AlGaNAs [R3m]
functional: PET-OMAD-S (machine-learned potential)
average volume per atom: 16.5 Å3/atom

NiIr$_{2}$HfSi$_{4}$ [Pm], +1.6% equibiaxial strain in (010)
functional: WC
density of electronic states g(E) within roughly 0.2 eV on either side of the Fermi level: 0.524 states/eV per atom

In2GaAlN4 [Pc]
functional: DFT (PBEsol)
calculated E$_{g}$ (direct): 0.861 eV

K5LiSe3 [P-62m]
functional: MS2
remark: doubtful: it includes the strain energy of another functional's geometry
ΔE$_{f}$: -1.06 eV/atom

Al$_{2}$Zr$_{4}$CN [P$\bar{3}$m1], -4.5% strain applied along the [11$\bar{2}$0] axis
functional: DFT (r2SCAN)
calculated E$_{gap}$: 0.00 eV

infinite-layer FeCaO$_{2}$ [P4/mmm]
functional: PET-OMat-S (machine-learned potential)
stiffness matrix element C44: 21.82 GPa
Hill-averaged Poisson ratio: 0.279
aggregate compressional wave velocity V$_{P}$: 6.357 km s⁻¹
polycrystalline transverse sound velocity: 3.518 km s⁻¹
Debye temperature Θ$_{D}$ from the average sound velocity: 498.8 K

Cd$_{2}$SrP$_{2}$ [P$\bar{3}$m1]
functional: DFT (PBE)
average volume per atom: 24.3 Å3/atom

SnGeSi$_{6}$ [Cm], +1.6% equibiaxial strain in (010)
functional: GFN1-xTB (tight binding)
strain-induced change in total energy: 5.521 meV atom⁻¹
mean in-plane normal stress in the tension-positive convention: 2.321 GPa

GaSnSbTe$_{4}$, two-dimensional crystal
functional: DFT (PBE)
average nearest-neighbor distance ⟨d$_{NN}$⟩: 2.989 Å
vertical height h between the lowest and highest atoms: 10.75 Å
a-axis length: 4.272 Å
⟨d⟩ from the Ga site to its 6 NNs: 2.952 Å

Ga$_{6}$Mn$_{6}$Y [Immm]
functional: DFT (PBE)
calculated band gap on the k-point mesh, which may exceed the true gap (0 if below 0.1 eV): 0.00 eV

Cs$_{3}$As [Fm$\bar{3}$m], at 2 GPa
functional: PW91
calculated E$_{gap}$: 1.16 eV

Ru$_{3}$Co$_{2}$Si$_{10}$ [I4/mmm]
functional: r²SCAN+rVV10
ΔE$_{f}$: -0.33 eV/atom

Pb$_{3}$Si$_{5}$ [Pmm2], +1% equibiaxial strain in (001)
functional: DFT (r2SCAN)
a-axis length: 4.098 Å
lattice constant b: 4.286 Å
lattice parameter c: 12.35 Å
mass density: 5.833 g/cc
average nearest-neighbor distance ⟨d$_{NN}$⟩: 2.513 Å
distance from silicon to the closest atom in its first coordination shell: 2.411 Å

hexagonal diamond (C), -0.8% equibiaxial strain in (0001)
functional: non-SCC DFTB (tight binding)
calculated E$_{gap}$: 7.70 eV
measured: C (diamond, Fd-3m): band gap = 5.47 eV (undoped)

rutile TiO2 [P42/mnm], +1% uniaxial strain along [100]
functional: rigid-ion Morse (force field)
average volume per atom: 10.5 Å3/atom
measured: unstrained TiO2 (P42/mnm): volume = 10.41 Å³/atom (diffraction)

Si3C2Ge [Cm]
functional: DFT (r2SCAN)
average volume per atom: 13.2 Å3/atom

NiMnP [P$\bar{6}$2m], +0.8% equibiaxial strain in (11$\bar{2}$0)
functional: PET-OMat-S (machine-learned potential)
strain-induced change in total energy: 1.103 meV atom⁻¹
mean in-plane normal stress in the tension-positive convention: 1.855 GPa

LiGaS2 [R-3m]
functional: DFT (PBEsol)
hole conductivity effective mass (directional harmonic mean): 0.560 m_e

Bi$_{2}$Mg$_{2}$Cd [P$\bar{3}$m1]
functional: PET-OMat-S (machine-learned potential)
average volume per atom: 29.7 Å3/atom

SnSiO4 [P21], -1.5% uniaxial strain along [001]
functional: DFT (PBE)
electron effective mass: 0.62 m_e

Hf2SeTe3 [P3m1]
functional: r²SCAN+rVV10
remark: doubtful: the gap is so narrow that the bands may be crossed or inverted
calculated E$_{gap}$: 0.04 eV

ZrNbN2 [Pmm2]
functional: WC
calculated E$_{gap}$: 0.00 eV

NbAgLi$_{2}$O$_{4}$ [P$\bar{6}$m2], at 4 GPa
functional: rSCAN
density of electronic states g(E) within roughly 0.2 eV on either side of the Fermi level: 0.178 states/eV per atom

Co$_{3}$GeSnS$_{2}$ [R$\bar{3}$m], spin polarisation off
functional: DFT (PBEsol)
average volume per atom: 14.0 Å3/atom